Task: estimate the PBE result for HfSnTe4 (I-4).
Answer: calculated VBM–CBM gap 0.29 eV

Q: What does vdW-DF-cx give for ZnSiN2 (R3m) (under biaxial strain of +3% in the (10-10) plane)?
A: The calculated VBM–CBM gap is 0.46 eV.

Q: What does HSE06@PBE give for beta-MgCl2 (P-3m1)?
A: The calculated VBM–CBM gap is 6.92 eV.
As measured, MgCl2 (R-3m) has a band gap of 9.2 eV.

Task: estimate the HSE06@PBE result for a 2D sheet of BiSb3S6.
Answer: calculated VBM–CBM gap 1.26 eV

Task: estimate the B3LYP result for AgSbO3 (R-3) (on the lattice of NaSbO3).
Answer: calculated VBM–CBM gap 1.96 eV
Experimentally, AgSbO3 (R-3) has an optical gap of 2.5 eV (at room temperature, by spectroscopic ellipsometry, on a pressed pellet).

Task: estimate the BLYP result for MoCo2 (Fd-3m) (-0.75% uniaxial strain along [001]).
Answer: calculated VBM–CBM gap 0.00 eV

Task: estimate the PBEsol result for a 2D sheet of CoCrCl6.
Answer: calculated VBM–CBM gap 1.09 eV

Task: estimate the GW (G0W0@PBE) result for Sn2S3Se (P3m1) (under biaxial strain of +3% in the (11-20) plane).
Answer: calculated VBM–CBM gap 1.15 eV

Q: What does GW (G0W0@PBE) give for HfTiO4 (P-4m2)?
A: The calculated VBM–CBM gap is 3.89 eV.
When HfTiO4 (orthorhombic, Pbcn) is measured, the optical gap is 3.42 eV (nanostructure, nanocrystalline sputtered film, allowed indirect transition, optical transmission).

Task: estimate the PBEsol result for SrTiO3 (Amm2).
Answer: calculated VBM–CBM gap 1.88 eV
As measured, SrTiO3 (Pm-3m) has a band gap of 3.2 eV (powder, photoelectrochemical photocurrent spectrum).

Task: estimate the LDA result for V6SnSb (Pm-3) (under biaxial strain of +2% in the (110) plane).
Answer: calculated VBM–CBM gap 0.00 eV

Task: estimate the PBE+D3 result for BiSbTe3 (C2/m).
Answer: calculated VBM–CBM gap 0.00 eV

Q: What does GW (G0W0@PBE) give for LaScBi2O6 (R3)?
A: The calculated VBM–CBM gap is 3.95 eV.

Q: What does PBEsol0 give for Al2SeS (P-6m2) (+1.6% biaxial strain in (0001), no Poisson relaxation)?
A: The calculated VBM–CBM gap is 2.59 eV.

Task: estimate the PBE result for ReTe2 (P-3m1).
Answer: calculated VBM–CBM gap 0.00 eV

Task: estimate the PBEsol result for LaBiAl2O6 (P42/mcm) (-3% biaxial strain in the (001) plane, other dimensions held).
Answer: calculated VBM–CBM gap 2.81 eV

Q: What does SCAN give for LaBi2RuO6 (R3)?
A: The calculated VBM–CBM gap is 0.00 eV.

Task: estimate the B3LYP result for cubic perovskite SrZrO3.
Answer: calculated VBM–CBM gap 5.14 eV

Task: estimate the rev-vdW-DF2 result for Hf3S3Te2Se (P31m) (-2% axial strain in the [11-20] direction).
Answer: calculated VBM–CBM gap 0.00 eV

Task: estimate the HSEsol result for In2ScAlN4 (Pm) (under biaxial strain of +3% in the (100) plane).
Answer: calculated VBM–CBM gap 1.96 eV

Q: What does PBE give for Pb2ZrHfO6 (Pmm2) (+1.6% axial strain in the [001] direction)?
A: The calculated VBM–CBM gap is 2.25 eV.

Q: What does HSE06 give for ScGaN2 (P3m1)?
A: The calculated VBM–CBM gap is 3.62 eV.

Task: estimate the HSE06 result for Li4ZrO4 (Cmcm).
Answer: calculated VBM–CBM gap 6.11 eV

Task: estimate the PBE0+D3(BJ)-ATM result for Hg4ZnS5 (R3m).
Answer: calculated VBM–CBM gap 1.25 eV

Task: estimate the LDA result for Co3PtSi8 (Pmmm).
Answer: calculated VBM–CBM gap 0.00 eV

Task: estimate the HSE06@PBE result for HfZr3O8 (Pmm2) (under biaxial strain of +1% in the (010) plane).
Answer: calculated VBM–CBM gap 6.14 eV

Task: estimate the PBE0@PBE result for Ge2BiSb3Te8 (Pm) (under biaxial strain of +2% in the (001) plane) (remark: doubtful: the step to a band edge, which was taken from another method's bands, may not hold here).
Answer: calculated VBM–CBM gap 0.90 eV

Task: estimate the PBE result for WMo5 (P4/mmm) (-1.6% axial strain in the [001] direction).
Answer: calculated VBM–CBM gap 0.00 eV

Task: estimate the AM05 result for BaSrRu2O6 (Imm2).
Answer: calculated VBM–CBM gap 0.00 eV

Task: estimate the HSEsol result for Cu2CdTiS4 (I-42m) (under biaxial strain of -2.25% in the (110) plane).
Answer: calculated VBM–CBM gap 1.65 eV

Q: What does r2SCAN+D3(BJ) give for WMo3S4Se4 (P3m1) (+2% biaxial strain in (0001), no Poisson relaxation)?
A: The calculated VBM–CBM gap is 0.29 eV.

Q: What does HSE06 give for Li5TaO5 (C2/m) (+1.6% uniaxial strain along [100])?
A: The calculated VBM–CBM gap is 5.23 eV.